formula & symmetry & system & functional & result & experiment \\
\hline
SrCaSnCl$_6$ & P4$_2$nm, tetragonal & - & r²SCAN+rVV10 & Sn 5s orbital occupancy per atom 2.0; centroid of the occupied Sn 5s PDOS (E$_{VBM}$ = 0) -4.24 eV; Sn 5p orbital occupancy per atom 1.3; Cl 3p orbital occupancy per atom 5.7; centroid of the occupied Cl 3p PDOS (E$_{VBM}$ = 0) -2.34 eV & - \\
Mg$_2$CuGa$_3$ & Pmm2, orthorhombic & - & r²SCAN & unscreened Drude plasma energy 7.56 eV; minimum principal-axis bare plasma energy ħω_p,min 5.81 eV; ħω of the lowest plasmon 13.40 eV; fraction of incident sunlight absorbed by an opaque specimen 26 %; light transmittance τ$_v$ of a 10 nm layer 10 %; hyperbolic window width 0.23 eV & - \\
GdB$_{12}$H$_{12}$ & Cc, monoclinic & - & r²SCAN & net magnetic moment μ 0.29 μB/atom & - \\
(H$_5$O$_2$)(BF$_4$) & P2$_1$/c, monoclinic & - & r²SCAN+rVV10 & ∂E$_g$/∂p 49.3 meV/GPa; calculated band-gap deformation potential dE_g/d ln V -1.01 eV; calculated slope of the minimum direct gap vs. ln(V/V$_0$) -1.19 eV; bulk modulus (K) 20.4 GPa & - \\
Pb$_5$Bi$_{17}$O$_{23}$(PO$_4$)$_5$ & Cm, monoclinic & - & r²SCAN & enthalpy of formation -1.65 eV/atom & - \\
Sc$_3$Ni$_2$Zn$_4$ & C2/m, monoclinic & - & r²SCAN & reflectance at a wavelength of 450 nm 51 %; reflectance at a wavelength of 550 nm 54 %; reflectance at a wavelength of 633 nm 59 %; reflectance at a wavelength of 650 nm 61 % & - \\
MgZr$_3$Zn$_4$ & I4/mmm, tetragonal & - & r²SCAN & ε$_2$ at 0.5 eV excluding the intraband (Drude) term 53; ε$_2$ at 0.75 eV excluding the intraband (Drude) term 36; ε$_2$ at 1 eV excluding the intraband (Drude) term 28; ε$_2$ at 1.25 eV excluding the intraband (Drude) term 28; ε$_2$ at 1.5 eV excluding the intraband (Drude) term 24; ε$_2$ at 2 eV excluding the intraband (Drude) term 22 & - \\
Nb$_2$CrRh & P4/mmm, tetragonal & - & r²SCAN & volume 15.3 Å³/atom & - \\
CsCaH$_2$F & P4/mmm, tetragonal & - & r²SCAN & average partial charge on cesium by Bader partitioning 0.80 e; average partial charge on calcium by Bader partitioning 1.57 e; average partial charge on hydrogen by Bader partitioning -0.75 e; average partial charge on fluorine by Bader partitioning -0.87 e & - \\
C$_{11}$H$_{10}$O$_3$N$_2$S & Cm, monoclinic & - & r²SCAN+rVV10 & shortest C–H distance 1.08 angstrom; shortest C–O distance 1.21 angstrom; shortest C–N distance 1.30 angstrom; shortest C–S distance 1.71 angstrom & - \\
FrMnP & P4/nmm, tetragonal & - & r²SCAN+rVV10 & energy above hull (E$_{hull}$) 0.0 meV per atom; theoretical density 6.11 g cm⁻³; spin-orbit-corrected formation energy per atom -0.651 eV/atom & - \\
Na$_3$NbF$_8$ & C2/c, monoclinic & - & r²SCAN & energy above hull (E$_{hull}$) 0.0 meV per atom; cohesive energy of the solid 4.66 eV/atom; theoretical density 3.57 g cm⁻³ & - \\
Mg$_3$Pd$_7$P$_2$ & Cmmm, orthorhombic & - & r²SCAN & reflectance at a wavelength of 450 nm 56 %; reflectance at a wavelength of 550 nm 62 %; reflectance at a wavelength of 633 nm 64 %; reflectance at a wavelength of 650 nm 64 % & - \\
AuV2O6 & P-1 & - & r²SCAN+U & second-order elastic constant C$_{11}$ 189 GPa; second-order elastic constant C$_{12}$ 24.1 GPa; second-order elastic constant C$_{13}$ 57.8 GPa; second-order elastic constant C$_{22}$ 64.6 GPa; second-order elastic constant C$_{23}$ 32.7 GPa; second-order elastic constant C$_{33}$ 84.4 GPa & - \\
BaSr$_2$PbF$_8$ & I4/mmm, tetragonal & - & r²SCAN & enthalpy of formation -3.80 eV/atom & - \\
Ni$_3$VSeS$_3$ & R3m, rhombohedral & - & r²SCAN & principal EFG component V$_{zz}$ at the Ni site 1.96 ×10²¹ V/m²; EFG asymmetry parameter η at the Ni site 0.29; modulus of the nickel nuclear quadrupole coupling e²Qq/h 7.67 MHz; position of the highest-frequency peak in the nickel NQR spectrum 3.89 MHz; principal EFG component V$_{zz}$ at the V site 0.61 ×10²¹ V/m²; EFG asymmetry parameter η at the V site 0.00 & - \\
Mg3Zn8In & P3m1 & - & r²SCAN & CIELAB lightness L* 93; CIE 1976 a* coordinate -1; CIE b* -1; CIELAB chroma C* 1 & - \\
La$_4$Bi$_2$TeSe & P2/m, monoclinic & - & r²SCAN+rVV10 & unscreened Drude plasma energy 3.35 eV; minimum principal-axis bare plasma energy ħω_p,min 3.20 eV; ħω of the lowest plasmon 1.17 eV; width of the transparent window on the high-energy side of the plasmon 0.00 eV; fraction of incident sunlight absorbed by an opaque specimen 63 %; light transmittance τ$_v$ of a 10 nm layer 47 % & - \\
Ca$_2$GeSe$_4$ & Pnma, orthorhombic & - & r²SCAN+rVV10 & principal EFG component V$_{zz}$ at the Ge site -1.18 ×10²¹ V/m²; EFG asymmetry parameter η at the Ge site 0.09; modulus of the germanium nuclear quadrupole coupling e²Qq/h 5.62 MHz; position of the highest-frequency peak in the germanium NQR spectrum 0.935 MHz & - \\
Mg$_2$Ag$_2$Bi & P4/mbm, tetragonal & - & r²SCAN & absorption cross section per unit volume of a small sphere in water from 400 to 700 nm 11 μm²/μm³; absorption cross section per unit volume of a small sphere in water from 700 to 1350 nm 2.8 μm²/μm³ & - \\
orthorhombic cesium lead tribromide & Pnma, orthorhombic & - & r²SCAN+rVV10 & second-order elastic constant C$_{11}$ 25.7 GPa; second-order elastic constant C$_{12}$ 16.5 GPa; second-order elastic constant C$_{13}$ 12.4 GPa; second-order elastic constant C$_{22}$ 30.1 GPa; second-order elastic constant C$_{23}$ 12.9 GPa; second-order elastic constant C$_{33}$ 29.5 GPa & - \\
YIrC & P42/mmc & 193Ir Mössbauer spectrum & r²SCAN & chemical isomer shift of Ir relative to iridium metal 1.30 mm/s & - \\
Ca$_3$Zn$_8$In & R3m, rhombohedral & - & r²SCAN & hyperbolic window width 0.00 eV; average imaginary part of the interband relative permittivity (800–2500 nm) 68 & - \\
SrMnAl3 & Pm-3m & - & r²SCAN & bulk modulus B$_0$ 55 GPa & - \\
C17H13FN2OS & P-1 & - & r²SCAN+SOC & hole-band spin splitting 0.00 meV; coefficient α of the SOC-induced valence-band spin splitting 0.00 eV Å; conduction-band spin splitting 0.00 meV; spin-splitting parameter α of the conduction band 0.00 eV Å & - \\
Tl$_2$SmErS$_4$ & P2/m, monoclinic & - & r²SCAN+rVV10 & volume 26.0 Å³/atom & - \\
CsNaPtBr$_6$ & P312, trigonal & - & r²SCAN+rVV10 & density-of-states mass of conduction electrons 9.3 m0; conduction-band effective DOS at 300 K 7.1e+20 cm^-3; energy separation between the two lowest conduction bands 0.03 eV; hole effective mass 7.4 m0; m$_h$* (DOS) 11 m0; N$_v$ at 300 K 9.5e+20 cm^-3 & - \\
Sr3CuSn3 & C2/m & - & r²SCAN & calculated E$_g$ (with SOC) 0.00 eV & - \\
La$_3$Ru$_2$Cu$_4$ & C2/m, monoclinic & - & r²SCAN & ε$_2$ at 0.5 eV excluding the intraband (Drude) term 47; ε$_2$ at 0.75 eV excluding the intraband (Drude) term 33; ε$_2$ at 1 eV excluding the intraband (Drude) term 32; ε$_2$ at 1.25 eV excluding the intraband (Drude) term 32; ε$_2$ at 1.5 eV excluding the intraband (Drude) term 34; ε$_2$ at 2 eV excluding the intraband (Drude) term 27 & - \\
CoBe$_5$ & F$\bar{4}$3m, cubic & - & r²SCAN & average Bader volume of Co 19.2 Å3; average Bader volume of Be 2.4 Å3 & - \\
Cs3Nb2S11 & P21/c & - & r²SCAN+rVV10 & B/G ratio 2.79; longitudinal speed of sound 2.79 km s⁻¹; v$_t$ 1.37 km s⁻¹; mean sound speed 1.54 km s⁻¹; Θ$_D$ 149 K; κ$_{min}$ 0.33 W m⁻¹ K⁻¹ & - \\
LaNi$_9$Si$_4$ & I4/mcm, tetragonal & - & r²SCAN & volume 12.3 Å³/atom & volume 12.71 Å³/atom (diffraction) \\